When BaPbZr2O6 [Pmm2] (+2.25% shear strain between [001] and [100]) is calculated with MACE-MPA-0 (machine-learned potential), the E_strain is 1.245 meV/atom and the shear stress is 1.162 GPa.
We ran GW (G0W0@PBE) on ZrTiO4 [Pmma] (-4.5% biaxial strain in the (001) plane) and found that its calculated bandgap energy is 4.22 eV. As measured, unstrained ZrTiO4 (alloy, Pbcn) has a band gap of 3.65 eV (diffuse reflectance at room temperature).
When trigonal ZrHf₂BC₂ [P3m1, #156] (uniaxially strained by +2% along [0001]) is calculated with PET-OMAD-S (machine-learned potential), the mean atomic volume is 13.0 Å3/atom.
When an atomically thin sheet of NbS₂ (biaxial in-plane strain ε = +1.5%) is calculated with r²SCAN, the workfunction is 6.23 eV.
When trigonal InAg₂Ni [P3m1, #156] (under 4 GPa pressure) is calculated with RPBE, the mean atomic volume is 17.5 Å3/atom.
We ran r²SCAN on cubic Hf₂LaKO₆ [Fm3̄m, #225] and found that its mean atomic volume is 13.9 Å3/atom.
When MgZnO2 [Cm] (+4.5% uniaxial strain along [001], other dimensions held) is calculated with GGA-PBE, the orientationally averaged effective hole mass (harmonic average) is 0.877 m₀, the E_strain is 13.32 meV/atom and the uniaxial stress σ (positive in tension) is 7.625 GPa.
When Sr2HfZrO6 [P21/c] (+2.4% biaxial strain in the (001) plane, other dimensions held) is calculated with HSE06@PBE, the calculated minimum vertical band gap is 5.525 eV.